First-principles data

HfVS2TeSe, sheet; rVV10 (remark: doubtful: it includes the strain energy of another functional's geometry); enthalpy of mixing from the two-dimensional end members HfVS2Te2 and HfVS2Se2 of the same structure type: 0.315 meV/atom
monoclinic CuAsF5 (space group C2/c), nanosheet, 2 layers thick; HSE06+D3 (remark: not the ground state); ionization energy: 9.49 eV
orthorhombic AgCu6 (space group Immm), (110) surface, 6.3 Å thick film; DFT-HSE06; calculated energy gap: 0.00 eV
Ta7NbN6 (space group C2/m); DFT-PBEsol; electronic density of states near the Fermi level (within about 0.4 eV): 0.341 states/eV per atom; GH: 166.3 GPa; polycrystalline Young's modulus (Hill): 427.1 GPa; highest zone-center phonon frequency of the computed cell: 646.6 cm^-1; formation energy referenced to the I4/mmm phases of Nb4N3 and Ta4N3: 0.567 meV/atom; Hill-averaged Poisson ratio: 0.284
alpha-TiAu, (100) surface, 6.6 Å thick film; MS-B86bl; electronic density of states near the Fermi level (within about 0.2 eV): 1.045 states/eV per atom
monoclinic barium disilicide (space group C2/m), (010) surface, 4.2 Å thick film; DFT-PBEsol; surface energy γ: 0.71 J/m^2
tetragonal Co2HfSi2 (space group I4/mmm), Hf-site In, with 11.1% indium; DFT-r2SCAN; a: 3.716 angstrom; c: 9.525 angstrom; average distance from the dopant site to its 16 nearest neighbors: 2.951 angstrom; change in average atomic volume: 0.656 %
lithium niobate-type zinc metagermanate; v2-sregTM; conduction-band effective mass: 0.23 m0
baddeleyite-type TaNO; DFT-r2SCAN; a: 4.973 angstrom; unit-cell edge length b: 5.034 angstrom; c: 5.187 angstrom; vs measured: a = 4.968, b = 5.037, c = 5.185 Å (powder, on the paper's own axes)
TiNbVIr, (110) slab, thickness of about 13 Å, with substitution of the outermost Ir by Pt; DFT-HSE06; calculated energy gap: 0.00 eV
rock-salt zirconium nitride, Zr-site vanadium, with 6.25% vanadium; DFT-PBEsol; electronic density of states near the Fermi level (within about 0.4 eV): 0.341 states/eV per atom; spin polarization around the Fermi energy: 4.67 %; M_tot per cell: 1.073 Bohr magnetons; max. atomic spin moment ms: 1.009 Bohr magnetons
monoclinic CaThI6 (space group C2/m), nanosheet, 2 layers thick; HSE06+D3(BJ); electron affinity (EA): 3.46 eV